| formula | space group | functional | result | lab value |
|---|---|---|---|---|
| orthorhombic ordered HgS₀.₅Se₀.₅ | #31 | r2SCAN meta-GGA | density 7.667 g/cm3; mean nearest-neighbour distance 2.591 angstrom; lattice constant a 4.276 angstrom; b 8.570 angstrom; c-axis lattice parameter 6.055 angstrom; Hg-site bond length averaged over the 4 nearest neighbours 2.623 angstrom | - |
| Pb4HgS5 | R-3m | HSE06 hybrid DFT | density 7.806 g/cm3; mean nearest-neighbour distance 2.922 angstrom; lattice constant a 4.165 angstrom; c-axis lattice parameter 50.54 angstrom; Hg-site bond length averaged over the 6 nearest neighbours 2.812 angstrom | - |
| orthorhombic MgZn₃STe₃ | #25 | r2SCAN meta-GGA | density 4.839 g/cm3; mean nearest-neighbour distance 2.535 angstrom; lattice constant a 4.252 angstrom; b 8.606 angstrom; c-axis lattice parameter 5.959 angstrom; mean nearest-neighbour (NN) distance of tellurium for a coordination number of 4 2.681 angstrom | - |
| monoclinic TiTeSe₄ | #12 | r2SCAN+D3(BJ) | density 5.436 g/cm3; mean nearest-neighbour distance 2.610 angstrom; lattice constant a 13.69 angstrom; b 3.730 angstrom; c-axis lattice parameter 6.666 angstrom; β (conventional cell) 118.1 degrees | - |
| trigonal BaMg₅P₄ | #164 | r2SCAN meta-GGA | density 2.864 g/cm3; mean nearest-neighbour distance 2.673 angstrom; lattice constant a 4.255 angstrom; c-axis lattice parameter 14.15 angstrom; Ba-site bond length averaged over the 6 nearest neighbours 3.264 angstrom | - |
| Hg3STe2 | Cc | r2SCAN meta-GGA | density 7.678 g/cm3; mean nearest-neighbour distance 2.665 angstrom; lattice constant a 7.776 angstrom; b 13.49 angstrom; c-axis lattice parameter 7.768 angstrom; β (conventional cell) 109.3 degrees | - |
| tetragonal CoPt | #129 | GGA-PBEsol | density 16.36 g/cm3; mean nearest-neighbour distance 2.522 angstrom; lattice constant a 2.667 angstrom; c-axis lattice parameter 7.252 angstrom; Co-site bond length averaged over the 12 nearest neighbours 2.570 angstrom | CoPt (P4/mmm): density = 15.7 g/cm³ (permanent-magnet alloy, 76.7 wt% Pt) |
| Ta4Cu2Ni | Cmmm | r2SCAN meta-GGA | density 14.44 g/cm3; mean nearest-neighbour distance 2.550 angstrom; lattice constant a 4.921 angstrom; b 8.462 angstrom; c-axis lattice parameter 5.023 angstrom; mean nearest-neighbour (NN) distance of copper for a coordination number of 4 2.454 angstrom | - |
| monoclinic ordered Mg₀.₂₅Zn₀.₇₅Te | #6 | r2SCAN meta-GGA | density 5.079 g/cm3; mean nearest-neighbour distance 2.664 angstrom; lattice constant a 7.202 angstrom; b 4.367 angstrom; c-axis lattice parameter 7.598 angstrom; β (conventional cell) 90.03 degrees | - |
| hexagonal SnPbSe₂ | #186 | r2SCAN+rVV10 | density 6.028 g/cm3; mean nearest-neighbour distance 2.786 angstrom; lattice constant a 4.007 angstrom; c-axis lattice parameter 19.17 angstrom; Pb-site bond length averaged over the 4 nearest neighbours 3.005 angstrom | - |
| orthorhombic CaMgS₂ | #63 | GGA-PBEsol | density 2.449 g/cm3; mean nearest-neighbour distance 2.520 angstrom; lattice constant a 4.034 angstrom; b 15.79 angstrom; c-axis lattice parameter 5.471 angstrom; minimum Mg–neighbor distance d_min 2.412 angstrom | - |
| Er2PdAg | P4/mmm | GGA-PBEsol | density 10.53 g/cm3; mean nearest-neighbour distance 3.016 angstrom; lattice constant a 3.507 angstrom; c-axis lattice parameter 7.037 angstrom; Er-site bond length averaged over the 14 nearest neighbours 3.242 angstrom | - |
| monoclinic La₃Fe₂RuCo₆ | #12 | r2SCAN meta-GGA | density 7.304 g/cm3; mean nearest-neighbour distance 2.512 angstrom; lattice constant a 7.145 angstrom; b 12.36 angstrom; c-axis lattice parameter 5.588 angstrom; β (conventional cell) 115.1 degrees | - |
| tetragonal LiAuAl₂S₄ | #82 | r2SCAN meta-GGA | density 3.957 g/cm3; mean nearest-neighbour distance 2.313 angstrom; lattice constant a 5.583 angstrom; c-axis lattice parameter 10.39 angstrom; Au-site bond length averaged over the 4 nearest neighbours 2.519 angstrom | - |
| cubic NbFeCoSi | #216 | GGA-PBEsol | density 8.011 g/cm3; mean nearest-neighbour distance 2.513 angstrom; lattice constant a 5.804 angstrom; Nb-site bond length averaged over the 8 nearest neighbours 2.513 angstrom | - |
| orthorhombic Sr₂AgAuAsPO₈ | #38 | r2SCAN meta-GGA | density 5.776 g/cm3; mean nearest-neighbour distance 1.829 angstrom; lattice constant a 6.896 angstrom; b 6.112 angstrom; c-axis lattice parameter 9.740 angstrom; mean nearest-neighbour (NN) distance of silver for a coordination number of 2 2.260 angstrom | - |
| tetragonal ordered TiGe₀.₅Si₁.₅ | #129 | r2SCAN meta-GGA | density 4.799 g/cm3; mean nearest-neighbour distance 2.653 angstrom; lattice constant a 4.563 angstrom; c-axis lattice parameter 8.399 angstrom; Ti-site bond length averaged over the 10 nearest neighbours 2.708 angstrom | - |
| defect chalcopyrite MgGa₂Se₄ | - | r2SCAN meta-GGA | density 4.444 g/cm3; mean nearest-neighbour distance 2.443 angstrom; lattice constant a 5.760 angstrom; c-axis lattice parameter 10.80 angstrom; Ga-site bond length averaged over the 4 nearest neighbours 2.420 angstrom | a = 5.7, c = 10.726 Å (defect chalcopyrite-like, tetragonal, single crystal, 300 K, single-crystal XRD) |
| trigonal ordered Zn₀.₇₅Cd₀.₂₅As₂ | #164 | r2SCAN meta-GGA | density 6.386 g/cm3; mean nearest-neighbour distance 2.641 angstrom; lattice constant a 7.413 angstrom; c-axis lattice parameter 4.961 angstrom; mean nearest-neighbour (NN) distance of cadmium for a coordination number of 6 2.827 angstrom; mean nearest-neighbour (NN) distance of zinc for a coordination number of 6 2.725 angstrom | - |
| InAl4AsSb4 | R3m | r2SCAN meta-GGA | density 4.466 g/cm3; mean nearest-neighbour distance 2.629 angstrom; lattice constant a 4.350 angstrom; c-axis lattice parameter 53.41 angstrom; Al-site bond length averaged over the 4 nearest neighbours 2.644 angstrom | - |
| hexagonal Zr₂NTe | #194 | r2SCAN meta-GGA | density 7.587 g/cm3; mean nearest-neighbour distance 2.487 angstrom; lattice constant a 3.552 angstrom; c-axis lattice parameter 12.99 angstrom; N-site bond length averaged over the 6 nearest neighbours 2.325 angstrom | - |
| cubic TiOsTe | #216 | r2SCAN meta-GGA | density 10.51 g/cm3; mean nearest-neighbour distance 2.658 angstrom; lattice constant a 6.138 angstrom; Os-site bond length averaged over the 8 nearest neighbours 2.658 angstrom | - |
| orthorhombic Sr₂ZnSbAs | #36 | r2SCAN meta-GGA | density 4.811 g/cm3; mean nearest-neighbour distance 2.772 angstrom; lattice constant a 4.427 angstrom; b 18.60 angstrom; c-axis lattice parameter 7.330 angstrom; Sb-site bond length averaged over the 2 nearest neighbours 2.640 angstrom | - |
| rhombohedral LiLaSn₂O₆ | #146 | r2SCAN meta-GGA | density 6.357 g/cm3; mean nearest-neighbour distance 2.097 angstrom; lattice constant a 5.586 angstrom; c-axis lattice parameter 13.90 angstrom; La-site bond length averaged over the 6 nearest neighbours 2.555 angstrom | - |